Calculations on the Na2TaNbO6(11-20) surface (R-3) (11.1 Å thick) with PBE0@PBE yield a computed minimum direct energy gap of 5.440 eV. Calculations on a neutral Ga-on-Tl antisite in ZnTlGaO4 (R3m) (28 atoms/cell) with GGA-PBE yield a mean radial displacement of the defect's first coordination shell (positive outward) of -0.202 angstrom and a largest displacement magnitude among host-lattice atoms of 0.213 angstrom. With CHGNet 0.3.0 (machine-learned potential), we obtain for the brookite TiO2(010) surface (Pbca) (4.6 Å thick) a surface energy σ of 0.56 J m⁻². As measured, TiO2 (brookite, Pbca) has a mean surface energy of 1 J/m² (calorimetry). Calculations on a sheet of SnGeBi4Te8 (C2/m) (1 layer) with PBE0@PBE yield a computed minimum direct energy gap of 1.856 eV. With GGA-PBE, we obtain for the PdCuSn2(010) surface (Pnnm) (14.1 Å thick) a surface energy σ of 0.82 J m⁻². Calculations on the In3GaTe4(010) surface (P-1) (7.0 Å thick) with GGA-PBEsol yield a nearest-neighbor distance averaged over all atoms of 2.939 angstrom, a distance between the top and bottom atomic planes of the slab of 6.522 angstrom and a separation of the closest pair of atoms of 2.862 angstrom. Calculations on WAlAs (I4mm) with optB88-vdW yield a computed bandgap of 0.00 eV. With LDA, we obtain for the hcp Pt(10-10) surface (P63/mmc) (12.0 Å thick) a mean density of states in a window of roughly ±0.4 eV centred on E_F of 1.283 states/eV per atom. With r²SCAN, we obtain for the (11-20) surface of wurtzite InN (P63mc) (7.2 Å film) an ionisation energy of 5.52 eV. Calculations on a neutral Co-on-Hf antisite in HfCo2 (Fd-3m) (24-atom cell) with GGA-PBEsol (remark: doubtful) yield a spin polarization around the Fermi energy of -42.26 %, a total spin magnetic moment of the cell of 13.83 Bohr magnetons and a largest on-site spin moment of 1.237 Bohr magnetons. Calculations on a neutral Se-on-S antisite in Zn2SSe (P3m1) (pure-element reservoirs, 36-atom supercell) with GGA-PBEsol yield an E_form of 0.31 eV. Calculations on a substitutional B impurity in a sheet of C (biaxial strain ε_∥ = +2%, B doping level 3.12%) with GGA-PBEsol (remark: doubtful) yield a work function of 5.19 eV. With PBE+D3(BJ), we obtain for a neutral S vacancy in TaMoS2Se2 (P-6m2) (24-atom cell) (remark: doubtful) a mean density of states in a window of roughly ±0.4 eV centred on E_F of 0.244 states/eV per atom. With GGA-PBEsol, we obtain for HfZrTi2O8 (Pm) an average nearest-neighbor distance around Zr (CN = 5) of 2.024 angstrom and an average nearest-neighbor distance around Hf (CN = 5) of 2.004 angstrom. Calculations on Mg5AgAuZn5 (Pm) with GGA-PBEsol (remark: doubtful) yield a mean density of states in a window of roughly ±0.4 eV centred on E_F of 0.325 states/eV per atom. With GGA-PBEsol, we obtain for a neutral Se vacancy in CdZn2S2Se (P3m1) (24 atoms/cell) a mean radial displacement of the defect's first coordination shell (positive outward) of -0.141 angstrom and a largest displacement magnitude among host-lattice atoms of 0.781 angstrom. Calculations on neutral O in an interstitial position in CdHgSe2 (P1) (24 atoms/cell) with GGA-PBEsol yield a computed electronic gap between occupied and empty levels of 0.031 eV. Calculations on the Al2PAs(11-20) surface (R3m) (6.0 Å thick) with HSE06 yield a CBM depth below vacuum of 4.92 eV. Calculations on a neutral Zn vacancy in CuZnS2 (P-4m2) (32-atom cell, from the pure elements) with r²SCAN yield an E_form of 3.63 eV. Calculations on Sb2Se2Te (R-3m) with MACE-MPA-0+D3(BJ) (machine-learned potential) yield a volume of 27.9 Å^3/atom. Experimentally, Sb2Se2Te (R3m) has a volume of 28.79 Å³/atom (diffraction). With GGA-PBE, we obtain for the TaNbC2(11-20) surface (P-6m2) (5.6 Å thick) a work function of 3.84 eV. Calculations on La3YAl4O12 (Im-3m) with GGA-PBEsol (remark: doubtful) yield a hole effective mass m_h* harmonically averaged over directions of 0.838 m_e. With SCAN, we obtain for Sn2SSe (Pmn21) a computed bandgap of 0.86 eV. With rev-vdW-DF2, we obtain for an As atom occupying a S lattice site (site 4 of 4) in MoSSe (Cm) (1 of 8 replaced) (remark: doubtful: it includes the strain energy of another functional's geometry) a substitution energy of 2.00 eV.